Task: estimate the hybrid DFT (HSE06) result for Mg2ScGe in P4/mmm.
Answer: elastic constant C13 27.95 GPa, elastic constant C33 115.2 GPa, elastic constant C44 58.53 GPa, Poisson's ratio (Voigt–Reuss–Hill average) 0.182, longitudinal wave speed cL in a polycrystal 6.135 km/s and transverse elastic wave velocity in the polycrystal 3.826 km/s

Task: estimate the DFT (r2SCAN) result for CuBC4N4 (copper(I) tetracyanoborate) in P-43m, cubic (remark: without LO-TO splitting).
Answer: highest optical phonon frequency at Γ 2314 cm-1

Q: What does hybrid DFT (HSE06) give for ordered GaAlTe1.5Se1.5 in Cm, monoclinic?
A: The calculated band gap is 1.6 eV.

Q: What does DFT (PBEsol) give for MgCd2S2Se in I-4m2?
A: The lowest optical phonon frequency at Γ (imaginary shown as negative) is 47.77 cm-1, the direction-averaged lattice contribution to the thermal conductivity at room temperature is 6.690 W/m·K, the basal-plane (⊥ c) lattice thermal conductivity at room temperature is 7.425 W/m·K and the average κL at room temperature (isotopically pure) is 6.854 W/m·K.

Q: What does DFT (PBEsol) give for Cs2NaLiZn2Se4 in C222?
A: The direction-averaged hole mass mh (harmonic mean) is 0.564 m0, the modulus of rigidity (Hill average) is 16.06 GPa, the Young's modulus (Voigt–Reuss–Hill average) is 40.00 GPa, the Poisson's ratio (Voigt–Reuss–Hill average) is 0.245 and the longitudinal wave speed cL in a polycrystal is 3.180 km/s.

Task: estimate the DFT (r2SCAN) result for intermetallic LaIr3Pt2 in P6/mmm, hexagonal.
Answer: atomic volume 18 Å³ per atom

Task: estimate the DFT (r2SCAN) result for Hf3TaC2N2 in P4/mmm, tetragonal.
Answer: calculated band gap 0.0 eV

Q: What does rVV10 give for AlIn3Se8 in Cm?
A: The ΔEf is -0.4 eV/atom.

Task: estimate the AM05 result for 2H-YCuO2 in P63/mmc, hexagonal (+1% biaxial strain in the (0001) plane).
Answer: calculated band gap 2.7 eV
Experiment gives unstrained YCuO2 (phase not stated) an optical gap of 3.5 eV.

Task: estimate the optB86b-vdW result for intermetallic CaRh2TlPb in I4mm, tetragonal (at 5 GPa).
Answer: density of states N(E) averaged over approximately EF ± 0.2 eV 0.432 states/eV per atom

Task: estimate the LDA+U result for beryllium zinc telluride (BeZnTe2) in P-4m2, tetragonal (+0.8% uniaxial strain along [110]).
Answer: calculated band gap 1.7 eV

Task: estimate the DSH result for barium zinc hydride (Ba2ZnH6) in P-3m1, trigonal.
Answer: calculated direct gap Eg,dir 3.442 eV

Q: What does v2-sregTM give for scandium copper aluminum oxide (ScCu2AlO4) in P-3m1, trigonal (remark: doubtful)?
A: The direction-averaged hole mass mh (harmonic mean) is 2.294 m0.

Task: estimate the SevenNet-0 (machine-learned potential) result for lead zinc selenide (Pb3ZnSe4) in I-42m, tetragonal (remark: without LO-TO splitting).
Answer: highest optical phonon frequency at Γ 164 cm-1

Q: What does optB88-vdW give for Hf2CSn MAX phase (+4.5% shear strain between [1-100] and [0001])?
A: The density of states N(E) averaged over approximately EF ± 0.2 eV is 0.379 states/eV per atom.

Task: estimate the PET-MAD-S 1.6 (machine-learned potential) result for c-boron phosphide.
Answer: atomic volume 12 Å³ per atom
When BP (F-43m) is measured, the volume is 11.77 Å³/atom (diffraction).

Q: What does DFT (r2SCAN) give for γ-magnesium hydride (started as Pca21)?
A: The modulus of rigidity (Hill average) is 37.05 GPa, the Young's modulus (Voigt–Reuss–Hill average) is 89.77 GPa, the relative energy (rutile phase = 0) is 2.14 meV atom⁻¹, the Poisson's ratio (Voigt–Reuss–Hill average) is 0.212 and the longitudinal wave speed cL in a polycrystal is 8.254 km/s.

Task: estimate the PET-OMat-S (machine-learned potential) result for ordered Al1.5Ga0.5SbBi in Fmm2, orthorhombic (-3% uniaxial strain along [010]).
Answer: elastic strain energy 6.413 meV atom⁻¹ and uniaxial stress σ (positive in tension) -2.152 GPa

Q: What does DFT (PBEsol) give for AsB3O6 in C2, monoclinic?
A: The static relative permittivity is 9.

Q: What does vdW-DF3-opt2 give for InSiS3 in P-31m (remark: without LO-TO splitting)?
A: The highest optical phonon frequency at Γ is 565 cm-1.

Q: What does HSEsol give for H2Pb2Se2BrCl in Cm, monoclinic?
A: The calculated band gap is 2.4 eV.

Q: What does hybrid DFT (HSE06) give for SnSi2Ge3 in I-4m2, tetragonal (+1% uniaxial strain along [001])?
A: The calculated band gap is 0.8 eV.

Task: estimate the DFT (PBEsol) result for silver copper aluminum sulfide (AgCu2AlS4) in I-42m, tetragonal (remark: without LO-TO splitting).
Answer: highest optical phonon frequency at Γ 440 cm-1

Q: What does DFT (r2SCAN) give for Mn2N (dimanganese nitride) in P63/mmc, hexagonal (+1.2% biaxial strain in the (0001) plane)?
A: The cell length a is 2.637 angstrom, the c is 8.701 angstrom, the ρ is 7.850 g cm⁻³, the mean NN distance is 1.954 angstrom, the shortest N–neighbor distance in the first coordination shell is 1.954 angstrom and the distance from nitrogen to the furthest atom in its first coordination sphere is 1.954 angstrom.
Experiment gives unstrained Mn2N (phase not stated) a density of 6.51 g/cm³ (X-ray). Experiment gives unstrained Mn2N (ζ, hP3, P63/mmc) a = 2.83 Å.